PBEsol run on MgS2 (C2/m) finished: G_H = 12.27 GPa, Hill Young's modulus E_H = 34.52 GPa, Poisson's ratio ν_H in the Hill approximation = 0.407, isotropic aggregate V_P = 5.678 km s⁻¹, polycrystalline transverse sound velocity = 2.252 km s⁻¹, Debye temperature from elastic wave velocities = 278.8 K
PBE run on CdPbSSe (Pmm2) finished: heat of formation = -0.47 eV per atom
MACE-MPA-0 (machine-learned potential) run on MgPbS2 (R3m) finished: elastic constant C11 = 49.50 GPa, elastic constant C12 = 30.36 GPa, elastic constant C13 = 24.59 GPa, elastic constant C33 = 69.88 GPa, elastic constant C44 = -3.04 GPa
SCAN run on Bi2SeTe2, sheet (remark: doubtful) finished: ionization potential (IP) = 6.07 eV
HSE06@PBE run on GeBi4Te7 (P-3m1) finished: calculated bandgap = 0.64 eV [measured: band gap 0.21 eV (powder, temperature dependence of resistivity in the intrinsic region)]
PBE0 run on Si9Sn (I-4m2), uniaxial [001] strain of +1% finished: calculated bandgap = 1.54 eV
PBE run on shandite-type Pb2Rh3Se2 finished: DOS within ~0.2 eV of E_F = 0.483 states/eV per atom
r2SCAN run on O6Sr2TiZr (Pmm2), 8 GPa finished: cell volume per atom = 12.7 Å3/atom
vdW-DF-C09 run on IrCo2Ga3 (P4/mmm), at 9 GPa finished: net magnetization = 0.07 μB per atom
revTPSS run on Mg4Se3Te (R3m) finished: cell volume per atom = 28.3 Å3/atom
PBE run on Mg5O6Zn (P31m), 20 GPa finished: calculated direct gap E_g,dir = 3.579 eV
PBE run on O8Si3Sn (C2) finished: calculated direct gap E_g,dir = 3.595 eV
PBE run on Co2Fe3Ni (Cmmm), (010)-plane biaxial strain: +1.5% (remark: doubtful) finished: energy relative to the unstrained structure = 4.371 meV atom⁻¹
GFN1-xTB (tight binding) run on AlB3N2P2 (R3m), at 9 GPa finished: cell volume per atom = 10.0 Å3/atom
HSE06@PBE run on Cl3I3Rb2Sn2 (Pmmm) finished: calculated bandgap = 0.66 eV
PBEsol run on spinel magnesium gallate (Fd-3m), 3 GPa finished: static ε_r = 9.8 [measured: MgGa2O4 (spinel, Fd-3m) at ambient pressure: static permittivity 11.7]